bismuth telluride iodide (BiTeI) in P3m1, trigonal; PBE0; highest zone-center phonon frequency with LO-TO splitting: 157 cm-1
LiOH in P4/nmm; PET-MAD (a learned potential that was trained on r²SCAN), at its own relaxed structure and not DFT's; heat of formation: -1.6 eV/atom [experiment: formation enthalpy = -487.23 kJ/mol (298 K)]
CaB3O3(OH)5·4H2O in P21/c; optB86b-vdW (remark: it relaxed far from the starting structure); atomic volume: 8 A^3/atom
olivine cadmium orthogermanate; RPBE; atomic volume: 15 A^3/atom [experiment: volume = 13.54 Å³/atom (diffraction)]
chalcopyrite cadmium silicon phosphide; r2SCAN; heat of formation: -0.3 eV/atom [experiment: formation enthalpy = -108.8 kJ/mol]
B3 aluminum antimonide; RPBE; highest zone-center phonon frequency with LO-TO splitting: 316 cm-1; long-wavelength LO phonon frequency ωLO: 316 cm-1 [experiment: zone-centre LO phonon = 345 cm⁻¹ (ZnS structure, infrared reflectivity oscillator fit)]
Nd3Te4 in I-43d; rev-vdW-DF2; heat of formation: -1.5 eV/atom
spinel FeO4V2; vdW-DF2; G (polycrystalline average): 38.3 GPa; Young's modulus (isotropic average): 107 GPa; aggregate Poisson's ratio: 0.393; C11: 198 GPa; C12: 150 GPa; C13: 150 GPa
CuAu-I-type platinum manganese; SCAN; cell length a: 2.793 Å; unit cell dimension c: 3.663 Å [experiment: a = 2.83, c = 3.665 Å (L1_0, primitive tetragonal cell)]
rock-salt silver(I) chloride in Fm-3m, cubic, on the r2SCAN structure; r²SCAN0; computed smallest valence-to-conduction band separation at the same k-point: 5.63 eV [experiment: smallest direct gap = 5.15 eV]
γ-copper iodide in F-43m, cubic; HSE06+D3; TO phonon frequency at Γ: 146 cm-1 [experiment: zone-centre TO phonon = 16.5 meV]
rock-salt TiN in Fm-3m; PBE+D3; longitudinal wave velocity vl: 10.1 km/s; transverse sound velocity: 6.05 km/s; Debye temperature (ΘD): 943 K [experiment: longitudinal speed of sound = 9.4 km/s (Brillouin scattering), transverse speed of sound = 5.72 km/s (Brillouin scattering), Debye temperature = 636 K (B1, calorimetric, computed per mole of metal atoms, not per mole of all atoms, low-temperature specific heat)]
GeRu2Ti in Fm-3m, cubic; vdW-DF3-opt2; atomic volume: 14 A^3/atom
Cu2MnIn in Fm-3m; r²SCAN+D3; cell length a: 6.129 Å [experiment: a = 6.206 Å (L21, 298 K)]
AlCTi2 MAX phase; HSE06; C33: 304 GPa; C44: 124 GPa; C66: 138 GPa
rock-salt barium monoxide; PBE (remark: of the electrons alone, at long wavelengths); refractive index n: 2.04; optical birefringence: 0.000 [experiment: refractive index = 1.98 (at 589 nm, made by fusion)]